First-principles data

At the HSE06 level, the (001) facet of ordered Mg₀.₂Hg₀.₈Te (space group I4̄m2, tetragonal) (outermost layer a half-occupied layer of Hg, subsurface Te, Hg, Te and Mg, from the bulk band edges) shows an electron affinity of 4.68 eV.

At the r2SCAN level, the (110) facet of AgGaSeS (space group I2₁2₁2₁, orthorhombic) (outermost layer S, subsurface AgGa, from the bulk band edges) shows an electron affinity of 4.68 eV.

At the HSE06 level, the (011) facet of monoclinic cesium tin chloride (outermost layer Cl, subsurface Sn, Cl and Sn, from the bulk band edges) shows an electron affinity of 2.84 eV. As measured, CsSnCl3 (Pm-3m) has an electron affinity of 3.47 eV (film, IPES aligned with DFT DOS).

According to r2SCAN, the (001) facet of Cu₂ZnSiTe₂S₂ (space group C2, monoclinic) (outermost layer a half-occupied layer of Zn, subsurface Te, from the bulk band edges) has an electron affinity of 3.95 eV.

According to HSE06, the (001) surface of La2ScAlS6 (space group P21/c) (ending in half a plane of La2S2 over 2 S, ScAl, 2 S and La2S2, from the bulk band edges) has an electron affinity of 2.63 eV.

According to r2SCAN+rVV10, the (100) facet of Ruddlesden-Popper Ba₃Zr₂S₇ (space group I4/mmm, tetragonal) (outermost layer Ba₃Zr₂S₇, subsurface Ba₃Zr₂S₇, from the bulk band edges) has an electron affinity of 4.18 eV.

According to HSE06, the (100) facet of BiRhO₃ (space group Pnma, orthorhombic) (outermost layer 2 O, subsurface Bi, from the bulk band edges) has an electron affinity of 3.93 eV.

According to HSE06, the (100) facet of Cs₂PdH₄ (space group P4₂/mnm, tetragonal) (outermost layer H, subsurface Cs₂PdH₂, from the bulk band edges) has an electron affinity of 1.08 eV.

At the HSE06 level, the (112̄0) facet of ordered Hg₀.₂Cd₀.₈Se (space group R3m, rhombohedral) (outermost layer HgCd₄Se₅, subsurface HgCd₄Se₅, from the bulk band edges) shows an electron affinity of 5.07 eV.

According to HSE06, the (112̄0) facet of Ba₄ZrO₆ (space group R3̄c, rhombohedral) (outermost layer 2 Ba, subsurface 2 O, from the bulk band edges) has an electron affinity of -0.35 eV.

According to HSE06, the (100) facet of low-temperature clinopyroxene LiCrSi₂O₆ (outermost layer a half-occupied layer of O, subsurface O, Si, Si, O, 2 O and LiCr, from the bulk band edges) has an electron affinity of 3.19 eV.

According to HSE06, the (001) facet of Ca₂Co₃O₈ (space group P1̄, triclinic) (outermost layer Ca, subsurface 4 O, from the bulk band edges) has an electron affinity of 1.16 eV.

According to r2SCAN, the (101̄4) facet of GaRuF₆ (space group R3̄, rhombohedral) (outermost layer F, subsurface F and GaRuF₂, from the bulk band edges) has an electron affinity of 6.22 eV.

At the r2SCAN level, the (011̄2) facet of V₂Fe₃Ge₂ (space group R3m, rhombohedral) (outermost layer 2 V, subsurface 2 Fe, from the bulk band edges) shows an electron affinity of 3.46 eV.

At the r2SCAN+U level, the (010) facet of Ni(VO)₂(PO₄)₂ (space group P2₁/c, monoclinic) (outermost layer O, subsurface V, from the bulk band edges) shows an electron affinity of 6.24 eV.

According to r2SCAN, the (010) surface of Sc2SeS2 (space group Immm) (ending in Sc2SeS2 over Sc2SeS2, from the bulk band edges) has an electron affinity of 4.37 eV.

At the HSE06 level, the (100) surface of Ba4Hf3TiO12 (space group Amm2) (ending in HfO2 over BaO, HfO2, BaO and HfO2, from the bulk band edges) shows an electron affinity of 1.95 eV.

At the r2SCAN level, the (210) surface of Ca6RuO8 (space group Fm-3m) (ending in O over Ca4O2, from the bulk band edges) shows an electron affinity of 1.76 eV.

According to HSE06, the (0001) facet of Bi₄As₂S₃ (space group P3̄m1, trigonal) (outermost layer S, subsurface Bi, from the bulk band edges) has an electron affinity of 5.23 eV.

At the r2SCAN level, the (131) facet of BaMnO₂Se (space group Cmcm, orthorhombic) (outermost layer MnO, subsurface O, from the bulk band edges) shows an electron affinity of 4.15 eV.

According to HSE06, the (10-11) surface of SrCuAs (space group P63/mmc) (ending in half a plane of Sr over Cu, from the bulk band edges) has an electron affinity of 1.72 eV.

According to r2SCAN+U, the (111̄) facet of MnFe(BO₃)₂ (space group P1̄, triclinic) (outermost layer 2 O, subsurface MnFeB₂O₂, from the bulk band edges) has an electron affinity of 6.07 eV.

At the r2SCAN level, the (010) facet of LuAP (space group Pnma, orthorhombic) (outermost layer a half-occupied layer of LuO, subsurface O, from the bulk band edges) shows an electron affinity of -0.92 eV.

According to r2SCAN, the (111̄) facet of MgB₂S₄O₁₆ (space group C2/c, monoclinic) (outermost layer O, subsurface O, O, S and MgO, from the bulk band edges) has an electron affinity of 2.70 eV.